First-principles data

r2SCAN gives Rh4AuMg3 (I41/amd) (at 2.5 GPa) a lattice constant a of 6.197 Å, a lattice constant c of 12.23 Å, a density of 9.635 g/cm³, a mean distance to the nearest neighbour of 2.647 Å, a shortest distance from Au to its first shell of neighbours of 2.720 Å and a longest distance from Au to its first shell of neighbours of 3.100 Å.
revPBE0 predicts that RbFeO6I (P312) (at 10 GPa) has a calculated band gap of 4.04 eV.
PBEsol gives CaF6W (Fm-3m) a formation energy of -2.86 eV/atom.
PET-MAD-S 1.6 (machine-learned potential) gives CsLiS2Zn (I-4m2) an elastic constant C44 of 18.53 GPa, a Poisson's ratio (Hill average) of 0.213, a longitudinal speed of sound in a polycrystal of 3.988 km/s, a transverse speed of sound in a polycrystal of 2.410 km/s and an elastic Debye temperature of 278.1 K.
PBEsol+DMFT gives O4RuSi (Cmmm) a calculated band gap of 0.00 eV.
PBEsol gives InLu4Pd5 (P4/mmm) a density of states within about 0.2 eV of the Fermi level of 0.565 states/eV per atom, a shear modulus (Hill average) of 44.74 GPa, a Young's modulus (Hill average) of 118.9 GPa, an elastic constant C11 of 166.7 GPa, an elastic constant C12 of 90.43 GPa and an elastic constant C13 of 87.28 GPa.
HSE06+BSE predicts that cubic strontium titanium oxide has a reflectance at 589 nm of 18.95 % and a refractive index at 589 nm of 2.542. As measured, it has a refractive index of 2.417 (at 580 nm).
LAK gives CoFe4Hf (F-43m) a density of states within about 0.2 eV of the Fermi level of 0.754 states/eV per atom, a spin polarisation near the Fermi level of -52.14 % and a largest spin moment on one atom of 2.635 μB.
r2SCANh predicts that α-cristobalite silicon dioxide has a calculated smallest direct gap of 7.117 eV. In the lab, SiO2 (P42/mnm) shows an optical gap of 8.75 eV (single crystal, 290 K, optical absorption threshold).
PET-MAD-S 1.6 (machine-learned potential) gives Mg2LaTaO6 (R-3) (+2% uniaxial strain along [11-20]) an energy relative to the unstrained cell of 3.458 meV/atom and a uniaxial stress, positive in tension of 4.334 GPa.
r2SCAN predicts that NiW4 (I4/m) (-3% biaxial strain in the (001) plane) has a volume of 14.8 Å³/atom.
r2SCAN predicts that NbPt2 (Fd-3m) has an elastic Debye temperature of 357.3 K.